{"formula": "NaCs₂SbBr₆", "sg": "#225", "xc": "BEEF-vdW", "volume [Å³ per atom]": 39.3}
{"formula": "Ga₃In₃S₂Te₄", "sg": "#8", "xc": "MACE-MPA-0+D3(BJ) (machine-learned potential)", "volume [Å³ per atom]": 30.1}
{"formula": "Sn₂PbSe₂Te", "sg": "#156", "xc": "DFT (PBEsol)", "volume [Å³ per atom]": 28.5}
{"formula": "PtHfS₃Te", "sg": "#156", "xc": "rev-vdW-DF2", "volume [Å³ per atom]": 22.6}
{"formula": "bismuth iridate pyrochlore", "xc": "DFT-LDA", "volume [Å³ per atom]": 12.0}
{"formula": "SnHf₂O", "sg": "#43", "case": "under an applied pressure of 8 GPa", "xc": "MS-PBEl", "volume [Å³ per atom]": 17.1}
{"formula": "Sb₄SeSTe₄", "sg": "#6", "xc": "PET-OMAD-S+D3(BJ) (machine-learned potential)", "volume [Å³ per atom]": 27.6}
{"formula": "NiPtCoSi₃", "sg": "#25", "case": "-3.6% [100] uniaxial strain", "xc": "DFT (PBEsol)", "volume [Å³ per atom]": 13.4}
{"formula": "Re₂Sn₂Se₅Te₃", "sg": "#156", "case": "under an applied pressure of 4 GPa", "xc": "rev-vdW-DF2", "volume [Å³ per atom]": 23.1}
{"formula": "Ga₂Ag₃", "sg": "#12", "xc": "hybrid DFT (HSE06)", "volume [Å³ per atom]": 18.4}
{"formula": "AgTeS₂", "sg": "#31", "case": "under an applied pressure of 4 GPa", "xc": "MACE-MPA-0 (machine-learned potential)", "volume [Å³ per atom]": 22.6}
{"formula": "Ga₂Cu₂Ca₂Ba", "sg": "#166", "xc": "MACE-MPA-0 (machine-learned potential)", "remark": "doubtful: it relaxed to a cell whose proportions differ from the given one's by over 8%", "volume [Å³ per atom]": 26.2}
{"formula": "NiMn₄Ta₅", "sg": "#123", "xc": "GAM", "volume [Å³ per atom]": 14.3}
{"formula": "FeTlNa₂O₄", "sg": "#10", "xc": "DFT (r2SCAN)", "volume [Å³ per atom]": 12.0}
{"formula": "V₂Nb₂Ti₃N₇", "sg": "#160", "case": "under an applied pressure of 10 GPa", "xc": "DFT (PBEsol)", "volume [Å³ per atom]": 9.1}
{"formula": "C6H2F4", "sg": "P21/c", "case": "at 6 GPa", "xc": "r2SCAN+rVV10", "volume [Å³ per atom]": 8.6, "expt.": "C6H2F4 (P21/c) at ambient pressure: volume = 11.81 Å³/atom (173 K, diffraction)"}